Compound; Symmetry; System; Theory; Remark; Result; experiment
MoWS2Te2; Cm; -; PET-OMAD-S+D3(BJ) (machine-learned potential); without LO-TO splitting; maximum zone-center phonon frequency (no LO-TO splitting) 399 cm-1; -
Si2CSn; Pmn21; -; PBE+D3(BJ); -; hole conductivity effective mass (directional harmonic mean) 0.244 m₀; -
Ta2NbRu3; P4/mmm; -; PET-OMat-S (machine-learned potential); without LO-TO splitting; maximum zone-center phonon frequency (no LO-TO splitting) 191 cm-1; -
GaIn4AlSe6; -; 2D slab; PBE+D3; doubtful; ionization potential (IP) 5.87 eV; -
InBiAsSb; R3m; neutral As(In), 28-atom cell, from the pure elements; PBE; doubtful: it includes the strain energy of another functional's geometry; E_f -0.26 eV; -
GeSe2; -; (110) film, about 7 Å thick, with S for the outermost Se; HSE06; doubtful: this k-mesh is coarse for a metal; vacuum work function 4.99 eV; -
(100)-oriented BAl2P2As surface; Imm2; 3.7 Å film; PBE+D3(BJ); -; electron affinity (EA) 3.86 eV; -
B2CTe; P3m1; sheet, 2 layers; LDA; -; energy of cleavage 0.39 J/m2; -
(0001)-oriented α-quartz silicon(IV) oxide surface; -; 9.1 Å film; PBEsol+D3; doubtful: it includes the strain energy of another functional's geometry; γ_surf 2.43 J/m2; SiO2 (quartz, P3121): mean surface energy = 0.78 J/m² (powder)
(110)-oriented ZnBeO2 surface; I-42d; 9.1 Å film; PBEsol; -; electron affinity (EA) 3.82 eV; -
thortveitite-type Cd2As2O7; C2/m; (110) surface, 5.6 Å film; PBE; -; γ_surf 0.46 J/m2; -
defect chalcopyrite cadmium indium telluride; -; -; PBE; -; "a-axis lattice constant 6.407 Å; lattice parameter c 12.70 Å; theoretical density 5.431 g cm⁻³; average nearest-neighbour interatomic distance 2.852 Å; average distance between In and its 4 nearest neighbours 2.851 Å"; a = 6.192, c = 12.38 Å (tetragonal), density = 5.9 g/cm³ (defect chalcopyrite)
2H-copper(I) gallium oxide; P6_3/mmc; neutral V(Cu), under -1% of biaxial strain in the (0001) plane, 32-atom cell; WC; -; "calculated largest gap near EF 1.283 eV; calculated E_LUMO − E_HOMO 0.000 eV"; undoped CuGaO2 (Pna21): band gap = 1.47 eV (powder, diffuse reflectance absorption edge)
Ga3PAs2; P3m1; neutral P(Ga) (site 3 of 6), 36-atom cell; PBE; -; "net magnetic moment of the simulation cell (spin only) 0.019 Bohr magnetons; largest local magnetic moment (spin contribution) 0.003 Bohr magnetons"; -
CuAl3Sc4; Im-3m; -; MACE-MPA-0 (machine-learned potential); doubtful: the cell and its end members may not have kept one structure; mixing enthalpy with respect to Pm-3m ScCu and Pm-3m ScAl 6.587 meV atom⁻¹; -
Ti5S8; C2/m; Cl(S) (site 2 of 3), 1 in 16; vdW-DF-C09; doubtful: it includes the strain energy of another functional's geometry; substitution energy E_sub 0.09 eV; -
ZnAlGaSe4; I-4; -; r²SCAN; -; "transverse wave speed cT in a polycrystalline solid 2.416 km/s; elastic Debye temperature θD 275.8 K"; -
Mg3Au; P63/mmc; -; PET-OMAD-S (machine-learned potential); -; formation energy per atom -0.39 eV atom⁻¹; -
Al8Y3La; P-4m2; neutral V(Y) (next to 12 Al and 4 Y), 24-atom cell; PBEsol; -; density of states within about 0.4 eV of the Fermi energy 0.528 states/eV per atom; -
Ge2SiN4; I-42d; -; PBE; -; "calculated largest gap near EF 2.269 eV; calculated E_LUMO − E_HOMO 2.269 eV"; -
WTa2Si6; C222; -; PET-OMAD-S (machine-learned potential); -; volume per atom 14.0 Å³ per atom; -
Ir2Pt2GeSi3; Pm; -; r²SCAN; -; density of states within about 0.4 eV of the Fermi energy 0.146 states/eV per atom; -
MoHfN2; P-6m2; -; PBEsol; -; "density of states within about 0.2 eV of the Fermi energy 0.445 states/eV per atom; avg. Fermi velocity vF 4.519 10⁵ m/s"; -
MoWTe4; P-6m2; neutral V(W), 24-atom cell, from the pure elements; LAK; doubtful: it includes the strain energy of another functional's geometry; E_f 2.37 eV; -